## Al2SeS, freestanding sheet
r2SCAN results
CBM depth below vacuum: 3.9 eV

## corundum-type indium sesquioxide
PBE results
theoretical band gap: 1.2 eV
observed: band gap = 3.0 eV (corundum type, approximate)

## cubic aluminum nitride [F-43m]
HSE06 results
theoretical band gap: 4.6 eV
observed: band gap = 5.34 eV (zinc blende, indirect)

## tetragonal GaInTl2Se4 [I-42m]
LDA results
remark: without LO-TO splitting
top zone-centre optical mode: 254 cm⁻¹

## tetragonal manganese nickel nitride (Mn3NiN) [P-4m2]
PBEsol results
magnetization M: 0.0 μB per atom

## triclinic Pb2V6ZrO18 [P1]
PBE+U results
lattice parameter a: 6.880 Å
unit cell dimension b: 6.884 Å
lattice parameter c: 7.087 Å

## Sb4SeTe5, freestanding sheet, +2% equibiaxial in-plane strain
RPBE results
CBM depth below vacuum: 4.4 eV

## NaCl-type cesium bromide, (001) plane strained biaxially by -3%
MACE-MPA-0 (machine-learned potential) results
cell volume per atom: 47 Å3/atom

## tetragonal WSnSe5 [I4mm]
PBEsol results
E_form: 0.2 eV per atom

## GeTiN2 [R-3m], at 15 GPa
PET-OMAD-S (machine-learned potential) results
cell volume per atom: 10 Å3/atom

## orthorhombic AgCo3 [Imm2], +4.5% shear deformation between [001] and [010]
PBEsol results
mean distance to the closest neighbouring atom: 2.423 Å
minimum first-shell distance around Ag: 2.566 Å
largest Ag–ligand distance in the first coordination shell: 2.782 Å

## hexagonal Pd4GeSi [P-6m2]
LDA results
remark: doubtful: it includes the strain energy of another functional's geometry
E_form: -0.5 eV per atom

## alpha-cristobalite-like CO2 [P41212], at 4 GPa
PBE results
cell volume per atom: 8 Å3/atom
observed: CO2 (Pa-3) at ambient pressure: volume = 14.82 Å³/atom (150 K, diffraction)

## CaIn2SbP [P63mc]
PBE results
cell volume per atom: 29 Å3/atom

## rock-salt barium monoxide [Fm-3m], at 2 gigapascals
PBEsol results
remark: without LO-TO splitting
top zone-centre optical mode: 109 cm⁻¹
observed: BaO (Fm-3m) at ambient pressure: highest zone-centre phonon = 146 cm⁻¹ (infrared TO mode)

## Sn2PbSi [P21/m]
PBEsol results
DOS near EF (about ±0.2 eV): 0.112 states/eV per atom

## trigonal MoWSeTe3 [P3m1]
GW (G₀W₀@PBE) results
theoretical band gap: 1.0 eV

## monoclinic Zn3MgSSe3 [Pm], (001) plane strained biaxially by -1%
LDA results
orientationally averaged effective hole mass (harmonic average): 0.302 m_0
elastic strain energy: 1.133 meV per atom
average in-plane stress (tensile positive): -0.768 GPa

## SnSe, sheet
HSE06 results
theoretical min. direct gap: 1.464 eV

## trigonal Sn2CuAu [P-3m1], (10-10) plane strained biaxially by +3%
revPBE+D3(BJ) results
DOS near EF (about ±0.2 eV): 0.336 states/eV per atom
mean Fermi speed: 10.91 10⁵ m/s
elastic strain energy: 12.41 meV per atom
average in-plane stress (tensile positive): 3.239 GPa

## trigonal copper gallium disulfide (CuGaS2) [P3m1], biaxially strained by -3% in the (0001) plane, cell otherwise fixed
PET-OMat-S (machine-learned potential) results
elastic strain energy: 19.10 meV per atom
average in-plane stress (tensile positive): -5.624 GPa

## hexagonal TiGe [P63/mmc]
PBEsol results
remark: doubtful
DOS near EF (about ±0.2 eV): 0.453 states/eV per atom

## monoclinic Co3PtGeSi3 [Pm]
PET-OMat-S (machine-learned potential) results
cell volume per atom: 13 Å3/atom

## tetragonal titanium diselenide (TiSe2) [P42/nmc]
PBEsol results
density: 5.530 g/cm^3
mean distance to the closest neighbouring atom: 2.548 Å
lattice parameter a: 4.405 Å
lattice parameter c: 6.369 Å
mean distance d_avg of the 8 nearest atoms from the Ti site: 2.730 Å
observed: TiSe2 (hexagonal, P-3m1): density = 5.26 g/cm³

## trigonal ScIn5N6 [P31m]
WC results
orientationally averaged effective hole mass (harmonic average): 0.373 m_0

## hexagonal VSnS2Te2 [P-6m2]
LDA results
magnetization M: 0.1 μB per atom

## orthorhombic Sn2Ni2Lu3 [Pbcm]
PBE results
E_form: -0.6 eV per atom

## ScZnGaO4 [R3m], on the lattice of ScZnInO4
HSE06 results
theoretical min. direct gap: 2.904 eV

## Cd3HgTe4 [Pm]
PBE+D4 results
E_form: -0.3 eV per atom

## trigonal V4Rb2O7 [P-31m]
PBE+U results
cell volume per atom: 14 Å3/atom

## tetragonal HgCdSe2 [P-4m2], (001) plane strained biaxially by -4.5%
Stillinger-Weber (force field) results
lowest ω_opt(Γ) (< 0 if imaginary): 82.12 cm⁻¹

## trigonal CuMgO2 [P3m1]
LDA results
DOS near EF (about ±0.2 eV): 0.675 states/eV per atom
maximum atom-resolved spin moment: 0.001 μ_B